Calculated properties

According to r2SCAN+D4, Lu2SbO3Br3 in P-3m1 has a volume of 20 Å³ per atom.
According to r2SCAN, AgLaSe2 in P21/c has a volume of 25 Å³ per atom.
According to PBE, SiB2O5 in I-4 has a volume of 25 Å³ per atom.
At the PBE level, MgTi2Co4Be in P4/mmm shows a volume of 12 Å³ per atom.
According to r2SCAN, AgRuF7 in C2 has a volume of 17 Å³ per atom. Measurements on AgRuF7 (P21/c) find a volume of 14.41 Å³/atom (diffraction).
According to r2SCAN, Ti6ZnGa in Fm-3m has a volume of 16 Å³ per atom.
At the r2SCAN+rVV10 level, CsAuBiAs in Cmc21 shows a volume of 33 Å³ per atom.
At the r2SCAN level, YBO3 in R-3c shows a volume of 12 Å³ per atom. In experiments on YBO3 (Cmcm), the volume is 10.89 Å³/atom (diffraction).
According to PBE, Tl3PO4 in P63 has a volume of 23 Å³ per atom.
According to r2SCAN+U, RbCuFeF7 in Amm2 has a volume of 14 Å³ per atom.
According to PBE, Tm2NiGe6 in Amm2 has a volume of 19 Å³ per atom.
At the PBE level, Fe2MnSn in Cmcm shows a volume of 14 Å³ per atom.
According to r2SCAN, chalcopyrite CdSiP2 has a volume of 21 Å³ per atom.
At the r2SCAN+rVV10 level, K2CoO3 in Cm shows a volume of 17 Å³ per atom.
At the r2SCANh level, Li5SbSe4 in Immm shows a volume of 21 Å³ per atom.
At the r2SCAN level, NaYHg2O4 in C2/m shows a volume of 16 Å³ per atom.